According to vdW-DF-cx, rhombohedral TiBiRu2O6 (R3) ((11-20)-plane biaxial strain: +2%) has a net spin moment of 0.1 μB per atom. At the DFT-PBEsol level, trigonal CdZnSSe (P3m1) shows a mean atomic volume of 24 Å³ per atom. According to DFT-PBE, orthorhombic VMo4 (Fmmm) (-4.5% strain along [100], no Poisson relaxation) has a mean nearest-neighbour distance of 2.624 Å, a shortest bond length from Mo to its first coordination sphere of 2.588 Å and a maximum distance from Mo to its first-shell neighbors of 3.160 Å. Experimentally, Co2TiO4 (alloy, Fd-3m) has an ordered moment of 2.11 μB (for Co, 1.6 K, neutron powder diffraction). According to DFT (LDA), spinel Co2TiO4 (Fd-3m) has a mean density of states in a window of roughly ±0.4 eV centred on EF of 0.750 states/eV per atom, a near-EF spin polarization of 33.82 % and a highest spin moment of any atom of 0.679 μB.